Calculated properties

[PBE] tetragonal Co₂La₂O₃Se₂ in I4/mmm, tetragonal, collinear AFM, moments changing sign from one (101) plane to the next: volume = 16.9 Å³/atom; vs lab value: Co2La2O3Se2 (I4/mmm): volume = 16.73 Å³/atom (10 K, diffraction)
[PET-MAD-S 1.6 (machine-learned potential)] rhombohedral Li₂GeWS₆ in R3, rhombohedral: volume = 19.1 Å³/atom
[HSE06@PBE] rhombohedral AgNO₃ in R3m, rhombohedral: theoretical smallest direct gap = 4.131 eV
[PBEsol] trigonal ordered Hg₀.₅Zn₀.₅S in P3m1, trigonal: formation energy = -0.49 eV/atom
[SevenNet-l3i5 (machine-learned potential)] monoclinic Pb₂Sb₂Te₅ in Cm, monoclinic: volume = 36.3 Å³/atom
[PET-OMat-S+D3(BJ) (machine-learned potential)] KLaO2 in R-3m, +3.6% biaxial strain in the (10-10) plane, other dimensions held: energy relative to the unstrained cell = 21.44 meV/atom, mean in-plane stress, positive in tension = 4.791 GPa
[revTPSS] Rb3NbO8 in I-42m, -1.5% biaxial strain in the (100) plane: mean electron effective mass = 2.22 m_e
[PBEsol] TiPbCl₃I₃, atomically thin sheet: electron affinity = 5.07 eV
[PBE] cubic Fe₂ZnSe₄ in Fd3̄m, cubic: volume = 19.2 Å³/atom
[PBE] rhombohedral NiCoRu₂Si₈ in R3m, rhombohedral: density of states within about 0.4 eV of the Fermi level = 0.363 states/eV per atom
[WC] rock-salt ZrN: density of states within about 0.2 eV of the Fermi level = 0.327 states/eV per atom, mean Fermi velocity = 10.33 10⁵ m/s
[LDA] tetragonal Ag₃Ni in P4/mmm, tetragonal, -1.5% uniaxial deformation along [110] (remark: without LO-TO splitting): highest zone-center phonon frequency = 234 cm-1